Calculated properties

crystal & symmetry & system & functional & remark & result & experiment \\
\hline
UB4 & P4/mbm & - & MS2 & - & unit-cell edge length a 6.979 Å; cell parameter along the c axis 3.939 Å & a = 7.075, c = 3.979 Å (UB4 type, X-ray diffraction) \\
C15 CaAl2 & Fd-3m & - & vdW-DF3-opt2 & - & single-crystal elastic constant C33 117 GPa; single-crystal elastic constant C44 41.7 GPa; single-crystal elastic constant C66 41.7 GPa & - \\
HT-CoLiO2 & - & - & PBE+D3 & - & formation energy -1.56 eV atom⁻¹ & formation enthalpy -679.6 kJ/mol (powder, 300 K) \\
tetragonal YAg2 intermetallic & I4/mmm, tetragonal & - & r2SCAN0 & - & average volume per atom 21.2 Å³/atom & - \\
cubic Cl3CsSn & - & at the r2SCAN+rVV10 geometry & PBE0 & - & computed direct band gap 1.62 eV & band gap 2.83 eV (cubic perovskite, powder, 300 K, UV-visible diffuse reflectance) \\
aragonite-type BaCO3 & - & - & PET-OMat (a learned potential that was trained on PBE), at its own relaxed structure and not DFT's & - & formation energy -2.27 eV atom⁻¹ & formation enthalpy -2.5144 eV/atom (witherite) \\
BiSeI & Pnma & on the r2SCAN+rVV10 structure & HSE06 with spin-orbit coupling & - & computed bandgap 1.39 eV & band gap 1.29 eV (powder, diffuse reflectance) \\
Ba2HgS5 & Pnma & - & revTPSS & - & formation energy -1.24 eV atom⁻¹ & - \\
chalcopyrite-type Sb2SnZn & - & at the r2SCAN+rVV10 geometry & r2SCAN+rVV10 with independent particles and G0W0's gap & - & high-frequency dielectric constant 16.2 & - \\
rhombohedral Ag5IO6 & R-3c, rhombohedral & - & B3LYP & - & formation energy -0.17 eV atom⁻¹ & - \\
malayaite (CaO5SiSn) & - & - & BLYP & of the electrons alone, at long wavelengths & index of refraction 1.86; refractive index anisotropy (Δn) 0.0504 & refractive index 1.784 (malayaite, at 589 nm, single value given for biaxial mineral) \\
monoclinic B5CdK3O10 & P21/c, monoclinic & - & r2SCAN+D4 & - & unit-cell edge length a 7.532 Å; lattice parameter b 18.696 Å; cell parameter along the c axis 8.345 Å; interaxial angle β 120.88 degrees & - \\
2-MnP4 & - & - & AM05 & - & magnetic moment 0.00 μB/atom & - \\
body-centered cubic K & - & - & B3LYP & - & average volume per atom 75.3 Å³/atom & volume 72.23 Å³/atom (78 K, diffraction) \\
orthorhombic O21Se6Sr4V2 & Fdd2, orthorhombic & r2SCAN-optimized structure & HSE06 hybrid DFT & - & computed direct band gap 4.15 eV & band gap 2.66 eV (powder, UV-vis diffuse reflectance) \\
B6O & R-3m & - & AM05 & - & computed direct band gap 1.83 eV & - \\
orthorhombic LiMgO4P & Pnma, orthorhombic & - & r2SCAN+D4 & - & computed direct band gap 6.55 eV & - \\
CeIn3 & Pm-3m & - & BLYP & - & unit-cell edge length a 4.851 Å & a = 4.689 Å (powder, graphical extrapolation to 293 K, X-ray diffraction) \\
orthorhombic Rb2CuVS4 (rubidium copper vanadium sulfide) & Fddd, orthorhombic & - & r2SCAN meta-GGA & - & formation energy -1.22 eV atom⁻¹ & - \\
orthorhombic MoI2 (molybdenum iodide) & Cmce, orthorhombic & - & r2SCAN+D3 & - & average volume per atom 35.2 Å³/atom & volume 34.64 Å³/atom (diffraction) \\
YCu2 & Imma & - & revPBE+D3 & - & unit-cell edge length a 4.221 Å; lattice parameter b 6.613 Å; cell parameter along the c axis 7.227 Å & a = 4.308, b = 6.891, c = 7.303 Å (diffraction, on the paper's own axes) \\
Mn3B4 & Immm & - & revTPSS & - & formation energy -0.49 eV atom⁻¹ & formation enthalpy -236.4 kJ/mol (orthorhombic, 298 K) \\
ReO3-type F3Sc & - & - & r2SCANh & - & bulk modulus B_0 100 GPa & bulk modulus 60 GPa (powder, high-pressure diffraction in silicone oil) \\
InSb2S4Cl & C2/m & - & vdW-DF3-opt2 & - & average volume per atom 24.1 Å³/atom & volume 24.32 Å³/atom (293 K, diffraction) \\
KIn(TeO3)2 & Pnma & - & AM05 & - & unit-cell edge length a 13.361 Å; lattice parameter b 5.853 Å; cell parameter along the c axis 8.569 Å & a = 13.304, b = 5.834, c = 8.251 Å (298 K, diffraction, on the paper's own axes) \\
orpiment (As2S3) & - & - & rev-vdW-DF2 & - & P-wave velocity 3.33 km/s; shear sound velocity 2.01 km/s; θ_D 216 K & As2S3 (amorphous): longitudinal speed of sound 2.6 km/s (298 K), transverse speed of sound 1.49 km/s (290 K), Debye temperature 165 K (low-temperature limit) \\
η-AuSn4 & Ccce & - & RPBE & - & formation energy -0.04 eV atom⁻¹ & AuSn4 (η, Aea2): formation enthalpy -38.7 kJ/mol (273 K) \\
epsilon-I4Te & - & - & r2SCAN+rVV10 & - & average volume per atom 42.1 Å³/atom & - \\
skutterudite CeRu4Sb12 & - & - & r2SCAN+D4 & - & average volume per atom 23.6 Å³/atom & - \\
V5Ge3 & I4/mcm & - & PET-OMATPES (a learned potential that was trained on r2SCAN), at its own relaxed structure and not DFT's & - & average volume per atom 13.6 Å³/atom & V5Ge3 (P63/mcm): volume 14.23 Å³/atom (diffraction) \\
B2 PdSc & - & - & DFT (PBE) & - & formation energy -0.90 eV atom⁻¹ & formation enthalpy -179 kJ/mol \\
calcite-type CMgO3 & - & - & RPBE & - & single-crystal elastic constant C33 129 GPa; single-crystal elastic constant C44 42.0 GPa; single-crystal elastic constant C66 74.3 GPa & C33 156 GPa (magnesite, 298 K), C44 54.8 GPa (magnesite), C66 93 GPa (Brillouin scattering) \\